## Lu2ZnS4 [Fd-3m]
DFT-PBEsol results
remark: without LO-TO splitting
maximum zone-center phonon frequency (no LO-TO splitting): 352 cm^-1

## lead oxide PbO [Pmn2₁, No. 31], +1.6% (010) biaxial strain
rev-vdW-DF2 results
remark: without LO-TO splitting
maximum zone-center phonon frequency (no LO-TO splitting): 411 cm^-1

## HfNCl [R-3m]
MACE-MPA-0+D3(BJ) (machine-learned potential) results
remark: without LO-TO splitting
maximum zone-center phonon frequency (no LO-TO splitting): 610 cm^-1
measured: highest zone-centre phonon = 633 cm⁻¹ (Raman spectroscopy)

## As3 Ga4 P1 [Amm2, No. 38], +3% (001) biaxial strain
GFN1-xTB (tight binding) results
remark: without LO-TO splitting
maximum zone-center phonon frequency (no LO-TO splitting): 277 cm^-1

## Mg2 S1 Se1 [R3̄m, No. 166], +1.2% (112̄0) biaxial strain
PBEsol+D3(BJ) results
remark: without LO-TO splitting
maximum zone-center phonon frequency (no LO-TO splitting): 356 cm^-1

## C1 Cd2 Fe6 N1 [P4/mmm, No. 123]
SevenNet-0 (machine-learned potential) results
remark: without LO-TO splitting
maximum zone-center phonon frequency (no LO-TO splitting): 550 cm^-1

## B2 RuSi
DFT-PBE results
remark: without LO-TO splitting
maximum zone-center phonon frequency (no LO-TO splitting): 221 cm^-1

## indium arsenide InAs, applied [001]–[110] shear of +2.25%
PBE+D3(BJ) results
remark: without LO-TO splitting
maximum zone-center phonon frequency (no LO-TO splitting): 212 cm^-1
measured: unstrained InAs (F-43m): highest zone-centre phonon = 215 cm⁻¹ (polycrystal, far-infrared reflectivity)